TiO2 (Fd-3m) by r2SCAN+D3(BJ)-ATM => direction-averaged optical dielectric constant 2.983, n_avg (long-wavelength limit, mean over directions) 1.727, Δn (ne − no) 0.000 [experiment: TiO2 (anatase, I41/amd): refractive index = 2.554 (at 589 nm); TiO2 (rutile, P42/mnm): electronic permittivity = 7.37 (weighted mean over directions), size of the birefringence = 0.287 (mean value)]
3R-MoS2 (R3m), -2% biaxial strain in the (0001) plane by PBE+D3(BJ) => atomic volume 16.7 A^3/atom [experiment: unstrained MoS2 (R3m): volume = 17.68 Å³/atom (diffraction)]
CrWO6 (Amm2) by r2SCAN+rVV10 => lattice constant a 7.080 Å, unit cell dimension b 5.473 Å, length of lattice vector c 5.542 Å, density ρ 5.132 g/cm^3, mean NN distance 1.713 Å
CoZnO2 (P3m1), +1.2% biaxial strain in the (0001) plane by DFT-PBEsol => lattice constant a 3.225 Å, length of lattice vector c 15.48 Å, density ρ 5.585 g/cm^3, mean NN distance 1.956 Å, distance from cobalt to the closest atom in its first coordination shell 1.932 Å, longest Co bond length in the first coordination shell 1.973 Å
RbMgLaMoO6 (F-43m) by vdW-DF-cx (remark: doubtful) => hole conductivity effective mass (directional harmonic mean) 1.550 m₀
AlInAsSb (Pm) by DFT-PBEsol => atomic volume 28.6 A^3/atom
MgTiSe3 (P4mm) by vdW-DF-C09 => computed lowest direct band-gap energy E_dir 0.532 eV
Cd2Mg (Fd-3m) by DFT-PBE => bulk elastic modulus 46 GPa
ScCoTe (P-43m) by DFT-PBEsol (remark: doubtful) => formation energy from the elements -0.33 eV/atom
Rh3Si2 (P-3m1) by LAK => computed E_gap 0.00 eV
cotunnite-type SnCl2 (Pnma) by PBE0@PBE => computed E_gap 4.64 eV [experiment: band gap = 3.9 eV (300 K, diffuse reflectance)]
ilmenite-type SnMnO3 (R-3), biaxial ε∥ = -2.25%, (0001) plane by DFT-PBE => largest atomic spin magnetic moment 4.419 μB, total energy per atom referenced to zero strain 11.83 meV/atom, average in-plane stress (tensile positive) -6.582 GPa
R8 Si (R-3), biaxial ε∥ = -1%, (0001) plane by DFT-r2SCAN => total energy per atom referenced to zero strain 2.455 meV/atom, average in-plane stress (tensile positive) -2.170 GPa
thiospinel CuTi2S4 (Fd-3m), +1% biaxial strain in the (001) plane by DFT (LDA) => computed E_gap 0.00 eV [experiment: unstrained CuTi2S4 (spinel, Fd-3m): band gap = 0 eV (metallic, no gap)]
AlGa3As4 (Fmm2) by DFT-PBEsol => atomic volume 23.0 A^3/atom
Sn2GeSe6 (P-31m) by DFT (LDA) (remark: doubtful: the gap is so narrow that the bands may be inverted) => hole conductivity effective mass (directional harmonic mean) 0.378 m₀
HfC (P63/mmc) by DFT-PBE => mean density of states in a window of roughly ±0.2 eV centred on EF 0.088 states/eV per atom, energy per atom referenced to form 1 in space group P63mc -286.4 meV/atom
MnVP2 (P-3m1) by PET-OMat-S (machine-learned potential) => bulk elastic modulus 146 GPa
BaSrZr2O6 (Amm2) by DFT (LDA) => formation energy from the elements -3.68 eV/atom
VTaC2 (R-3m) by DFT-PBE (remark: doubtful: it includes the strain energy of another functional's geometry) => formation energy from the elements -0.51 eV/atom
MnFeO2 (C2/m) by DFT-PBE => largest atomic spin magnetic moment 3.906 μB
BaSi (Cmcm) by PET-OMat-S (machine-learned potential) => formation energy from the elements -0.43 eV/atom [experiment: formation enthalpy = -100.2 kJ/mol, or -0.5193 eV/atom (powder, Knudsen effusion vapour pressures)]
Cd3B2Ge3C2 (P-6m2) by DFT-PBEsol => formation energy from the elements 0.89 eV/atom
VNi3Ag2O8 (Cc) by PBE+U => atomic volume 11.1 A^3/atom
W2Mo2GeSi7 (Pm) by DFT-PBEsol => formation energy from the elements -0.47 eV/atom
SiSn (F-43m) by DFT-PBEsol => energy per atom referenced to the P-3m1 structure -83.48 meV/atom
B3 AlSb, +1.6% [110] uniaxial strain, lateral dimensions fixed by r2SCAN+rVV10 => total energy per atom referenced to zero strain 2.392 meV/atom, σ (uniaxial, tension positive) 1.631 GPa
Cu (Fm-3m), [111] axis strained uniaxially by +2.4% by DFT-PBEsol => atomic volume 11.4 A^3/atom [experiment: unstrained Cu (Fm-3m): volume = 11.83 Å³/atom (diffraction)]
InNa3F6 (Fm-3m), under an applied pressure of 5 GPa by MACE-MPA-0+D3(BJ) (machine-learned potential) => minimum optical phonon frequency ω_min at the Γ point (imaginary modes negative) -162.4 cm⁻¹
Bi3As5O12 (P1) by PBE+D3(BJ) => atomic volume 16.4 A^3/atom
NbTaTi2Se8 (C2/m) by DFT (LDA) (remark: doubtful) => mean density of states in a window of roughly ±0.4 eV centred on EF 0.543 states/eV per atom
Sc3GaZn2O8 (Cm) by DFT-PBE (remark: doubtful) => hole conductivity effective mass (directional harmonic mean) 1.211 m₀